## CuCrS₂ [R3m, no. 160]
PBEsol+U results
theoretical band gap: 0.46 eV
experiment: CuCrS2 (R3m): band gap = 0.83 eV (nanostructure, UV-vis-NIR absorption)

## LuScInN₃ [Imm2, no. 44]
LDA results
theoretical band gap: 1.02 eV

## V₄P [Pm3̄m, no. 221]
LDA results
remark: doubtful
theoretical band gap: 0.00 eV

## VTiCN [R3m, no. 160], uniaxially strained by +2.4% along [0001]
PBE results
theoretical band gap: 0.00 eV